Computed values

CuOSSc (space group Pmm2, no. 25) by DFT-PBE -> bulk modulus K 90 GPa
BaO6RuSrTi (space group P4mm, no. 99), (110)-plane biaxial strain: -0.75% by CHGNet 0.3.0 (machine-learned potential) -> volume per atom 12.8 Å3/atom
BiNaO6Ti2 (space group P4mm, no. 99), (001)-plane biaxial strain: +1.5% by DFT (LDA) -> volume per atom 11.8 Å3/atom
ordered Zr0.5Ti0.5O2 (space group C2/m, no. 12) by DFT (r2SCAN) (remark: without LO-TO splitting) -> maximum zone-center phonon frequency (no LO-TO splitting) 852 cm^-1; vs experiment: Zr0.5Ti0.5O2 (alloy, Pbcn): highest zone-centre phonon 799 cm⁻¹ (Raman spectroscopy)